Calculated properties

hafnium vanadium selenide (HfVSe<sub>4</sub>) [#7], (001) biaxial strain, ε = +1.5% by r2SCAN → theoretical VBM–CBM gap 0.00 eV
SiGe [R-3m], -1.5% biaxial strain in the (11-20) plane by GW (G₀W₀@PBE) → theoretical VBM–CBM gap 0.80 eV [experiment: Si0.5Ge0.5 (alloy, amorphous): optical gap = 1.45 eV (film, hydrogenated a-Si,Ge:H, about 50 at.% Ge, glow discharge, Tauc plot)]
strontium aluminum silicide (SrAl<sub>2</sub>Si<sub>2</sub>) [#164], ε_[0001] = +2%, uniaxial by PBEsol → theoretical VBM–CBM gap 0.00 eV
Y3NiAlS7 [P63], no spin by r2SCAN → theoretical VBM–CBM gap 0.00 eV
indium gallium oxide (InGa<sub>3</sub>O<sub>6</sub>) [#8], 1.5 GPa by PBEsol → theoretical VBM–CBM gap 1.81 eV [experiment: (In0.25Ga0.75)2O3 (alloy): band gap = 4.55 eV (PLD film)]
corundum-type In<sub>2</sub>O<sub>3</sub>, (0001) biaxial strain, ε = -2% by PBEsol → theoretical VBM–CBM gap 0.99 eV [experiment: unstrained In2O3 (corundum type, R-3c): band gap = 3.0 eV (approximate)]
gallium aluminum nitride (Ga<sub>2</sub>AlN<sub>3</sub>) [#44], ε_[010] = -1%, uniaxial by r2SCAN+rVV10+SOC → theoretical VBM–CBM gap 2.98 eV [experiment: Ga2AlN3 (alloy, P63mc): band gap = 4.09 eV (film, photoluminescence peak)]
hafnium zirconium titanium oxide (HfZrTi<sub>2</sub>O<sub>8</sub>) [#6], [010] axis strained by +1.5%, remaining dimensions unchanged by PBEsol → theoretical VBM–CBM gap 2.64 eV
Sn<sub>3</sub>S<sub>2</sub>Se<sub>4</sub> [#146], 2 GPa by GW (G₀W₀@PBE) → theoretical VBM–CBM gap 0.78 eV
CuPF<sub>4</sub> [#65], 12 GPa by PBE+D4 → theoretical VBM–CBM gap 0.00 eV
CSi<sub>2</sub>O<sub>6</sub> [#21] by HSE06@PBE → theoretical VBM–CBM gap 7.82 eV
ScBN2 [P3m1], on the lattice of InBN2 by LAK → theoretical VBM–CBM gap 2.19 eV
scandium gallium aluminum nitride (ScGa<sub>2</sub>Al<sub>2</sub>N<sub>5</sub>) [#8] by PBEsol → theoretical VBM–CBM gap 2.00 eV
barium scandium hafnium oxide (BaSc<sub>2</sub>HfO<sub>6</sub>) [#155] by HSE06 → theoretical VBM–CBM gap 4.19 eV
MgZn2O3 [Imm2], +2.4% uniaxial strain along [001] by revTPSS → theoretical VBM–CBM gap 1.37 eV [experiment: MgZn2O3 (alloy, P63mc): band gap = 3.99 eV (film, optical transmission)]
SnGeF<sub>8</sub> [#12], ε_[010] = +2%, uniaxial by PBE0@PBE → theoretical VBM–CBM gap 6.46 eV